## ErScAuGa (space group F$\bar{4}$3m, no. 216)
PBEsol results
magnetic moment: 0.65 Bohr magnetons per atom

## Al4Se3Te3 (space group P2/m)
r²SCAN+D3(BJ) results
D(E) averaged from about 0.2 eV below to about 0.2 eV above E$_F$: 0.147 states/eV per atom

## SiO$_2$ (silicon dioxide) (space group C2/c, no. 15)
PBEsol results
CBM effective mass: 0.55 m₀
experimental value: SiO2 (amorphous): electron mass 0.5 m_e (film, tunnelling effective mass, thermally grown thin oxide, Fowler-Nordheim tunnelling)

## ScGaO3 (space group R32), on the lattice of ScAlO3
r2SCAN results
average nearest-neighbour interatomic distance: 1.959 angstrom
mean distance between the gallium site and the 6 closest atoms: 1.984 angstrom

## Ni$_3$AuSn$_2$ (space group P$\bar{3}$m1, no. 164)
PBE results
cell volume per atom: 15.3 Å3/atom

## ordered Hf$_{0.5}$Zr$_{0.5}$Si$_2$ (space group Pmma, no. 51)
PBE results
theoretical band gap E$_g$: 0.00 eV

## ordered Sn$_{0.5}$Si$_{0.5}$O$_2$ (space group Cmmm, no. 65), -1.6% biaxial strain in the (100) plane
LDA results
remark: without LO-TO splitting
maximum zone-center phonon frequency (no LO-TO splitting): 883 1/cm

## 3C-silicon carbide, +3% biaxial strain in the (110) plane
GFN1-xTB (tight binding) results
cell volume per atom: 11.8 Å3/atom
experimental value: unstrained SiC (F-43m): volume 10.35 Å³/atom (diffraction)

## ZnTlAlO$_4$ (space group R3m, no. 160)
PW91 results
remark: doubtful
hole effective mass (harmonic mean over directions): 2.132 m₀

## TaReS$_3$Te (space group P3m1, no. 156)
PBEsol results
remark: doubtful: it includes the strain energy of another functional's geometry
ΔE$_f$: -0.50 eV atom⁻¹

## wurtzite boron nitride
SevenNet-0 (machine-learned potential) results
cell volume per atom: 6.0 Å3/atom
experimental value: BN (F-43m): volume 5.91 Å³/atom (diffraction)

## Cr$_2$Te$_2$P, sheet
WC results
remark: not the ground state
magnetic moment: 0.97 Bohr magnetons per atom

## GaB$_7$N$_4$P$_4$ (space group Pmm2, no. 25)
GFN1-xTB (tight binding) results
cell volume per atom: 12.8 Å3/atom

## ordered Cs$_{0.5}$K$_{0.5}$Br (space group P$\bar{3}$m1, no. 164), +0.75% biaxial strain in the (0001) plane
PBEsol results
theoretical minimum direct energy gap: 4.239 eV

## BaCa$_2$F$_6$ (space group P$\bar{3}$m1, no. 164), P-3m1 order with 33% unlike pairs
PET-MAD-S 1.6+D3(BJ) (machine-learned potential) results
cell volume per atom: 15.4 Å3/atom

## LaScAl2O6 (space group I-42m)
SevenNet-0+D3(BJ) (machine-learned potential) results
cell volume per atom: 10.2 Å3/atom